Computed values

HSE06 gives zinc-blende ZnSe (F-43m) (at 0.5 GPa) a calculated direct gap Eg,dir of 2.407 eV. As measured, ZnSe (zincblende, F-43m) at ambient pressure has a band gap of 2.67 eV.

evGW0@r²SCAN predicts that ZnCd3SeTe3 (Pmm2) has a calculated direct gap Eg,dir of 1.650 eV.

r2SCAN gives monoclinic SrCa2Ga2As4 (C2/m) (remark: doubtful: the gap is so narrow that the bands may be crossed or inverted) a calculated direct gap Eg,dir of 0.453 eV.

MS2 predicts that rhombohedral LaAsO3 (R3m) has a calculated direct gap Eg,dir of 4.525 eV.

vdW-DF3-opt2 predicts that triclinic Ge4RuP4 (P1) has a calculated direct gap Eg,dir of 1.116 eV.

HSE06 predicts that GeSe2 (I-42d) (+3% biaxial strain in the (110) plane) has a calculated direct gap Eg,dir of 2.751 eV. In the lab, unstrained GeSe2 (P21/c) shows a band gap of 2.74 eV (at an unstated temperature).

mBEEF predicts that tetragonal Ga7As6P (I-4m2) has a calculated direct gap Eg,dir of 1.062 eV.

r2SCAN predicts that orthorhombic Ge2SiN4 (Imma) has a calculated direct gap Eg,dir of 2.930 eV.

TASK predicts that trigonal InGaAlP3 (P3m1) ((0001)-plane biaxial strain: +1%) has a calculated direct gap Eg,dir of 2.049 eV.

TASK predicts that chalcopyrite AgGaSe2 (+0.8% strain applied along the [110] axis) has a calculated direct gap Eg,dir of 1.500 eV. Experiment gives unstrained AgGaSe2 (chalcopyrite, I-42d) a band gap of 1.8 eV (298 K, direct).

LDA gives galena (PbS) (Fm-3m) (-0.5% strain applied along the [110] axis) a calculated direct gap Eg,dir of 0.281 eV. In the lab, unstrained PbS (rocksalt, Fm-3m) shows a smallest direct gap of 0.41 eV (300 K).

DSH gives trigonal SrCd2P2 (P-3m1) a calculated direct gap Eg,dir of 1.375 eV. Measurements on it find a band gap of 1.29 eV (a direct gap, at 298 K, by photoluminescence, on a powder).

HSE06 predicts that CdY4Se7 (Cm) has a calculated direct gap Eg,dir of 1.974 eV.

r²SCANh gives LiNbO2 (P63/mmc) (-3% uniaxial strain along [11-20], other dimensions held) a calculated direct gap Eg,dir of 2.264 eV.

HSE06 predicts that tetragonal Mg3BN3 (P4/mmm) has a calculated direct gap Eg,dir of 1.450 eV.

evGW@r²SCAN predicts that tetragonal K3InBr4 (I4/mmm) ((001)-plane biaxial strain: +3.6%) has a calculated direct gap Eg,dir of 5.128 eV.

HSE06 gives orthorhombic InGa2SbAs2 (Imm2) a calculated direct gap Eg,dir of 0.357 eV and a reciprocal of the direction-averaged inverse hole effective mass of 0.066 m0.

DD-RSH-CAM gives tetragonal InAl2P3 (I-4m2) (external pressure of 6 GPa) a calculated direct gap Eg,dir of 2.526 eV.

HSE06 predicts that monoclinic Sc3In3Ga2N8 (P2/m) ((010)-plane biaxial strain: -1.2%) has a calculated direct gap Eg,dir of 2.697 eV.

HSE06 predicts that tetragonal CdAs2 (I4_122) has a calculated direct gap Eg,dir of 1.502 eV.

HSEsol predicts that orthorhombic BaBiO2Cl (Cmcm) has a calculated direct gap Eg,dir of 4.262 eV. When it is measured, the band gap is 3.71 eV (powder, UV-vis diffuse reflectance).

PBEsol+SOC gives cubic Ge6SiO8 (F-43m) (constrained to the Sn6SiO8 lattice) a calculated direct gap Eg,dir of 2.784 eV.

GW (G0W0 from HSE06) predicts that orthorhombic GeSi3 (Cmcm) ((001)-plane biaxial strain: -0.75%) has a calculated direct gap Eg,dir of 1.196 eV.

PBEsol gives trigonal In3Al3Sb2As4 (P3m1) (external pressure of 2 GPa) a calculated direct gap Eg,dir of 0.259 eV.

GW (G0W0 from r²SCAN) gives rhombohedral Ti2Pt2GeSi (R3m) (-1.5% strain applied along the [0001] axis) a calculated direct gap Eg,dir of 1.797 eV.

HSE06 gives orthorhombic In2TaAsO8 (Cmmm) a calculated direct gap Eg,dir of 2.865 eV, a reciprocal of the direction-averaged inverse hole effective mass of 1.861 m0, a GH of 93.33 GPa, an aggregate Young's modulus Y (VRH) of 242.4 GPa, a ν_VRH of 0.299 and a longitudinal acoustic velocity (polycrystalline average) of 6.664 km s⁻¹.

DD-r²SCANH gives monoclinic Sc4TiO8 (C2/m) a calculated direct gap Eg,dir of 5.369 eV.

HSEsol gives InN (F-43m) (+1% uniaxial strain along [110]) a calculated direct gap Eg,dir of 0.364 eV. In experiments on unstrained InN (zincblende, F-43m), the band gap is 0.61 eV (direct).

DD-RSH-CAM predicts that tetragonal Ga5P4As (I-4) has a calculated direct gap Eg,dir of 2.538 eV. Measurements on GaP0.8As0.2 (alloy, F-43m) find a smallest direct gap of 2.44 eV (polycrystal, 1e+17 carriers per cm³, 300 K, electroreflectance).

LDA gives alpha-quartz GeO2 (P3121) (+1.5% biaxial strain in the (0001) plane) a calculated direct gap Eg,dir of 3.148 eV. In the lab, unstrained GeO2 (hexagonal, quartz type, P3121) shows a band gap of 6.6 eV.

r2SCAN gives orthorhombic Hg3MgSeTe3 (Pmm2) a calculated direct gap Eg,dir of 0.158 eV.

GW (G0W0 from HSE06) predicts that SnZnSe2 (P63mc) has a calculated direct gap Eg,dir of 1.894 eV.